Simulation summary

[LDA] AuMgP in P63/mmc: N(E) within ~0.2 eV of E_F = 0.205 states/eV per atom
[r²SCAN] Ir2NiCuAl4 in Amm2: N(E) within ~0.2 eV of E_F = 0.291 states/eV per atom, Hill shear modulus = 88.87 GPa, VRH Young's modulus = 232.0 GPa, Poisson's ratio (Hill) = 0.305, polycrystalline P-wave velocity = 5.674 km s⁻¹, transverse wave speed c_T in a polycrystalline solid = 3.004 km s⁻¹
[BLYP] alpha-AuTi3: N(E) within ~0.2 eV of E_F = 1.788 states/eV per atom, mean Fermi speed = 1.696 10⁵ m/s
[HSE06] Ti2SiN in R-3m: N(E) within ~0.2 eV of E_F = 0.512 states/eV per atom, mean Fermi speed = 5.138 10⁵ m/s
[optB86b-vdW] Re3Si in Fm-3m, on the lattice of Ti3Si: N(E) within ~0.2 eV of E_F = 0.943 states/eV per atom
[LAK] AlCu2Ag in P4/mmm: N(E) within ~0.2 eV of E_F = 0.265 states/eV per atom, mean Fermi speed = 11.36 10⁵ m/s
[r²SCAN] ordered MoTa0.5Nb0.5As3 in Cm, under 12 GPa: N(E) within ~0.2 eV of E_F = 0.372 states/eV per atom
[r2SCAN+rVV10] Ru5Ge2Si3 in P2/m, on the lattice of Co5Ge2Si3: N(E) within ~0.2 eV of E_F = 0.197 states/eV per atom
[HSE06] CoFe2ScC in P4/mmm: N(E) within ~0.2 eV of E_F = 0.295 states/eV per atom, DOS spin polarization near E_F = -69.08 %, highest spin moment of any atom = 2.804 Bohr magnetons
[r2SCAN+rVV10] CuSiS2Se in C2/m, ε_biax = +3.6% in the (001) plane, all other strains zero: N(E) within ~0.2 eV of E_F = 0.660 states/eV per atom
[PBEsol] digadolinium carbide in R-3m, uniaxial strain ε = -2% along [0001]: N(E) within ~0.2 eV of E_F = 0.633 states/eV per atom, mean Fermi speed = 2.921 10⁵ m/s, DOS spin polarization near E_F = -3.33 %, highest spin moment of any atom = 7.085 Bohr magnetons, total energy per atom referenced to zero strain = 1.594 meV/atom, axial stress under uniaxial loading (tensile positive) = -1.386 GPa
[r2SCAN+rVV10] Zn3IrTa4 in Pmmm: N(E) within ~0.2 eV of E_F = 0.448 states/eV per atom
[r²SCAN] Ta3B2 in P4/mbm, +1% uniaxial strain along [100]: N(E) within ~0.2 eV of E_F = 0.243 states/eV per atom, total energy per atom referenced to zero strain = 1.901 meV/atom, axial stress under uniaxial loading (tensile positive) = 4.863 GPa
[r²SCAN] FeNb3Y2Ge4 in C222: N(E) within ~0.2 eV of E_F = 0.386 states/eV per atom, DOS spin polarization near E_F = 32.19 %, highest spin moment of any atom = 2.830 Bohr magnetons
[TM] ZnIr2Hf2 in P4/mbm: N(E) within ~0.2 eV of E_F = 0.697 states/eV per atom
[LDA] NiCrMo2N in P4/mmm, using the Mo2CrPtN cell parameters: N(E) within ~0.2 eV of E_F = 1.100 states/eV per atom, DOS spin polarization near E_F = 2.02 %, highest spin moment of any atom = 0.463 Bohr magnetons
[r²SCAN] CdZn in Pm-3m: N(E) within ~0.2 eV of E_F = 0.361 states/eV per atom
[HISS+SOC] niobium(IV) fluoride in I4/mmm: N(E) within ~0.2 eV of E_F = 0.268 states/eV per atom
[r²SCAN] ScSi2 in Cmcm, +4.5% shear strain between [010] and [100]: N(E) within ~0.2 eV of E_F = 0.359 states/eV per atom, total energy per atom referenced to zero strain = 8.861 meV/atom, shear stress σ_s = 3.709 GPa
[PBEsol] Sn2TiSc3N2 in P3m1, ε_biax = +1.6% in the (0001) plane, all other strains zero: N(E) within ~0.2 eV of E_F = 0.408 states/eV per atom, total energy per atom referenced to zero strain = 7.801 meV/atom, average in-plane stress (tensile positive) = 4.741 GPa
[optB88-vdW] Cd2Pt2Mg3 in R-3m, using the Mg3Pt2In2 cell parameters: N(E) within ~0.2 eV of E_F = 0.362 states/eV per atom
[HSE06] IrSnTe4 in P2/m: N(E) within ~0.2 eV of E_F = 0.295 states/eV per atom
[r2SCAN+rVV10] ZrTe in P-6m2, +3% uniaxial strain along [1-100] (remark: doubtful: the average over energy may be far from the value at the Fermi level itself, and can even change the other way): N(E) within ~0.2 eV of E_F = 0.143 states/eV per atom
[PBEsol+SOC] L10 NiPt in P4/mmm: N(E) within ~0.2 eV of E_F = 1.633 states/eV per atom, highest spin moment of any atom = 0.505 Bohr magnetons, maximum absolute local orbital moment = 0.053 Bohr magnetons [observed: Ni0.5Pt0.5 (alloy, Fm-3m): ordered moment 0.28 μB (for Ni, magnetic diffuse neutron scattering)]
[PBEsol] LaGe in P63/mmc, started as wurtzite: N(E) within ~0.2 eV of E_F = 1.589 states/eV per atom, energy relative to the Cmcm phase = 669.3 meV/atom
[TASK] Pd3RuGe4 in Pm, (001)-plane biaxial strain: +1%: N(E) within ~0.2 eV of E_F = 0.337 states/eV per atom
[r2SCAN+rVV10] WVZr in Imma: N(E) within ~0.2 eV of E_F = 1.199 states/eV per atom
[MS2] Zr4N in Pm-3m: N(E) within ~0.2 eV of E_F = 0.826 states/eV per atom
[MS-PBEl] TiNiCu in Cmcm: N(E) within ~0.2 eV of E_F = 0.904 states/eV per atom
[SCAN] SnNi2Zr in P63/mmc, using the ZrNi2Ge cell parameters: N(E) within ~0.2 eV of E_F = 0.680 states/eV per atom
[LDA] Cr4BC in I422: N(E) within ~0.2 eV of E_F = 0.866 states/eV per atom
[BEEF-vdW] MnNbO3 in R-3c, no spin: N(E) within ~0.2 eV of E_F = 1.704 states/eV per atom